DFT results

We ran r²SCAN+rVV10 on huntite-type yttrium gallium borate [R32, rhombohedral] and found that its volume is 9.5 Å³/atom.
We ran DFT-r2SCAN on tetragonal Ta<sub>8</sub>Mn [I4/mmm, tetragonal] and found that its ratio of the second-greatest to the greatest of the three principal plasma energies is 0.66, its share of sunlight that a flat surface absorbs is 35 %, its transmittance of daylight through a film 10 nm thick is 22 %, its plasmonic quality −ε1/ε2 at 250 nm is 0.00, its reflectance at 250 nm is 45 % and its contrast of the reflectance between polarisations at 250 nm is 2 points.
When telluronevskite (Bi<sub>3</sub>TeSe<sub>2</sub>) is calculated with HSE06, intrinsic part, bands filled at 300 K, the spin Hall conductivity in HSE06 is 105 ħ/e S/cm and the spin Hall conductivity in HSE06 with the spin along its own flow is 151 ħ/e S/cm.
We ran r²SCAN+rVV10 on orthorhombic PbGeS<sub>2</sub> [Pmc2<sub>1</sub>, orthorhombic] and found that its calculated band gap is 1.28 eV.
When KNaTiO3 [C2/c] is calculated with DFT-HSE06, the calculated least direct gap is 5.51 eV, the density is 3.04 g/cm³ and the energy above competing phases is -16 meV/atom.
When YCoAl2 [Cmcm] is calculated with DFT-r2SCAN, the width of the hyperbolic range of photon energy is 0.00 eV, the chroma C* is 2, the lightness L* is 77, the redness a* is 1, the yellowness b* is -2 and the least plasma energy over polarisations is 2.95 eV.
We ran r²SCAN+DMFT at 600 K with a fixed double counting, paramagnetic, with an assumed rate for phonons on Co4N [Pm-3m] and found that its resistivity at 600 K by DMFT is 60 μΩ cm and its Seebeck coefficient at 600 K by DMFT is -6.4 μV/K.
When NbTe4Br [C2/c] is calculated with AMSET without the carriers' screening of phonons (r²SCAN's bands fitted to HSE06's, with spin-orbit coupling), the Seebeck coefficient with 10¹⁹ electrons per cm³ at 600 K by AMSET is -433 μV/K, the rate at which polar phonons scatter electrons in the pure crystal at 600 K is 212.5 per ps and the share of polar phonons in the pure crystal's scattering of electrons at 600 K is 87 %.
We ran r²SCAN+D4 on rhombohedral Bi<sub>8</sub>Se<sub>3</sub> [R-3m, rhombohedral] and found that its mean ε2 of the transitions between bands from 800 to 2500 nm is 25.6.
When the monoclinic Na<sub>2</sub>ZnPtO<sub>4</sub> (121) surface [P2/c, monoclinic] is calculated with DFT-r2SCAN, the surface energy is 1.08 J/m2.
Experiment gives Sr3GaN3 (P63/m) a density of 4.616 g/cm³ (hexagonal, 235 K, calculated from X-ray cell). When hexagonal Sr<sub>3</sub>GaN<sub>3</sub> [P6<sub>3</sub>/m, hexagonal] is calculated with DFT-r2SCAN, the density is 4.64 g/cm³, the energy above competing phases is -30 meV/atom and the cohesive energy is 4.03 eV/atom.
When orthorhombic palladium monosilicide is calculated with r²SCAN, Reuss's bound at 300 K, the Reuss bulk modulus at 300 K by r2SCAN is 153.8 GPa.
We ran r²SCAN+rVV10 on monoclinic In<sub>2</sub>Te<sub>2</sub>S [Cc, monoclinic] (temperature: 300) and found that its lattice thermal conductivity in its best direction at 300 K by the Boltzmann equation in r2SCAN is 2.92 W/(m K), its mean lattice thermal conductivity with one isotope of each element at 300 K by the Boltzmann equation in r2SCAN is 2.30 W/(m K), its share of the heat-carrying phonons' scattering that is by four-phonon collisions at 300 K by the Boltzmann equation in r2SCAN is 13.7 %, its free path beyond which half of the heat is carried at 300 K by the Boltzmann equation in r2SCAN is 58.0 nm, its lattice thermal conductivity along a at 300 K by the Boltzmann equation in r2SCAN is 2.61 W/(m K) and its lattice thermal conductivity along b at 300 K by the Boltzmann equation in r2SCAN is 1.74 W/(m K).
When wolframite-type ScTaO4 [P2/c] is calculated with r²SCAN+D4, the magnetic moment is 0.00 μB/atom.
When monoclinic CaLaCoNbO<sub>6</sub> [Pc, monoclinic] is calculated with DFT-HSE06 (remark: without scattering by spins), the lattice thermal conductivity along a at 300 K by the Boltzmann equation in HSE06 is 2.92 W/(m K), the lattice thermal conductivity along b at 300 K by the Boltzmann equation in HSE06 is 2.44 W/(m K), the lattice thermal conductivity along c at 300 K by the Boltzmann equation in HSE06 is 2.86 W/(m K), the mean lattice thermal conductivity with one isotope of each element at 300 K by the Boltzmann equation in HSE06 is 2.75 W/(m K) and the lattice thermal conductivity in its best direction at 300 K by the Boltzmann equation in HSE06 is 2.93 W/(m K).
We ran DFT-r2SCAN on orthorhombic Ho<sub>3</sub>Cu<sub>4</sub>Sn<sub>4</sub> [Immm, orthorhombic] and found that its formation energy is -0.56 eV/atom.
When tetragonal ZrTe<sub>4</sub> [I4<sub>1</sub>/amd, tetragonal] is calculated with DFT-r2SCAN, the volume is 31.4 Å³/atom.
We ran DFT-r2SCAN on lapieite (CuNiSbS<sub>3</sub>) and found that its magnetic moment is 0.00 μB/atom.
We ran r²SCAN, at 300 K with vibrations on trigonal RuIr<sub>2</sub> [P-3m1, trigonal] and found that its volume at 300 K with vibrations by r2SCAN is 14.07 Å³ per atom.
When MgO (fcc, Fm-3m) is measured, the formation enthalpy is -143.84 kcal/mol (298 K). We ran r²SCAN+rVV10 on zinc blende magnesia and found that its formation energy is -2.85 eV/atom.
We ran DFT-r2SCAN on orthorhombic Y<sub>2</sub>Ni<sub>2</sub>Sn [Immm, orthorhombic] and found that its magnetic moment is 0.00 μB/atom.
We ran DFT-r2SCAN on ordoñezite (zinc antimonate) (temperature: 300) and found that its lattice thermal conductivity in its best direction at 300 K by the Boltzmann equation in r2SCAN is 20.14 W/(m K), its mean lattice thermal conductivity with one isotope of each element at 300 K by the Boltzmann equation in r2SCAN is 19.91 W/(m K), its share of the heat-carrying phonons' scattering that is by four-phonon collisions at 300 K by the Boltzmann equation in r2SCAN is 5.5 %, its free path beyond which half of the heat is carried at 300 K by the Boltzmann equation in r2SCAN is 68.6 nm, its lattice thermal conductivity along a at 300 K by the Boltzmann equation in r2SCAN is 19.08 W/(m K) and its lattice thermal conductivity along b at 300 K by the Boltzmann equation in r2SCAN is 19.08 W/(m K).
Experiment gives Y2Mo4O15 (P21/c) an optical gap of 3.5 eV (roughly, from a Tauc plot for an indirect gap, at an unstated temperature, by diffuse reflectance, on a powder). When monoclinic Y<sub>2</sub>Mo<sub>4</sub>O<sub>15</sub> [P2<sub>1</sub>/c, monoclinic] is calculated with DFT-HSE06, the calculated band gap is 4.80 eV.
We ran DFT-r2SCAN on hexagonal V<sub>4</sub>InAlC<sub>2</sub> [P-6m2, hexagonal] and found that its formation energy is -0.50 eV/atom.
We ran r²SCAN, for the best-conducting or the mean polarisation on tetragonal Ta<sub>2</sub>Ru [I4/mmm, tetragonal] (remark: above a zero of ε1 at 1.53 eV that is too damped to count) and found that its energy of the lowest plasmon for the best-conducting or the mean polarisation is 15.85 eV.
We ran DFT-r2SCAN on monoclinic Sr<sub>2</sub>Ti<sub>6</sub>O<sub>13</sub> [C2/m, monoclinic] and found that its shear modulus is 64 GPa and its Young's modulus is 167 GPa.
When spinel MgRh<sub>2</sub>O<sub>4</sub> (temperature: 300, mass of: Rh, mass: 27.0) is calculated with Boltzmann equation in r²SCAN, with Rh's mass set to 27, the mean lattice thermal conductivity at 300 K by the Boltzmann equation in r2SCAN, with one element's mass changed is 55.12 W/(m K), the lattice thermal conductivity in its best direction at 300 K by the Boltzmann equation in r2SCAN, with one element's mass changed is 55.12 W/(m K), the lattice thermal conductivity in its worst direction at 300 K by the Boltzmann equation in r2SCAN, with one element's mass changed is 55.12 W/(m K), the ratio of the best direction's lattice thermal conductivity to the worst's at 300 K by the Boltzmann equation in r2SCAN, with one element's mass changed is 1.00, the mean lattice thermal conductivity with one isotope of each element at 300 K by the Boltzmann equation in r2SCAN, with one element's mass changed is 56.10 W/(m K) and the mean width of the phonons, as a share of their frequency, at 300 K by the Boltzmann equation in r2SCAN, with one element's mass changed is 0.50 %.
When tetragonal CdBi<sub>2</sub> [I4<sub>1</sub>22, tetragonal] is calculated with r²SCAN+rVV10, the density is 8.64 g/cm³, the energy above competing phases is 67 meV/atom, the cohesive energy is 2.07 eV/atom and the states at Fermi level is 0.07 per eV per atom.
We ran DFT-r2SCAN on the (101) surface of BaSi6N8 [Imm2] and found that its surface energy is 2.16 J/m2.
We ran r²SCAN+rVV10, for the best-conducting or the mean polarisation on orthorhombic NbFeSi [Pnma, orthorhombic] (remark: above a zero of ε1 at 0.45 eV that is too damped to count) and found that its energy of the lowest plasmon for the best-conducting or the mean polarisation is 20.61 eV.
We ran strained cells' levels (r²SCAN, without spin-orbit coupling) on SnGeO4 [Cmmm] and found that its electrons' deformation potential is 11.7 eV.
We ran DFT-r2SCAN on the monoclinic Cu<sub>2</sub>AlS<sub>3</sub> (13-3) surface [Cc, monoclinic] and found that its surface energy is 0.63 J/m2.